AgI [Fm-3m, #225]; PBEsol; bulk modulus 47 GPa; vs observed: bulk modulus 26 GPa (B1, 298 K, high-pressure phase, extrapolated to zero pressure, Birch-Murnaghan fit with K0' assumed 5.4, high-pressure X-ray diffraction)
Ni2GeSi [P21/c]; MACE-MPA-0 (machine-learned potential); bulk modulus 148 GPa
rock-salt HgTe, initial symmetry R-3m; PET-OMat-S (machine-learned potential); bulk modulus 51 GPa; vs observed: HgTe (zincblende, F-43m): bulk modulus 43 GPa
ZnCr2O4 [I41/amd]; r2SCAN; bulk modulus 200 GPa; vs observed: ZnCr2O4 (spinel, Fd-3m): bulk modulus 183.1 GPa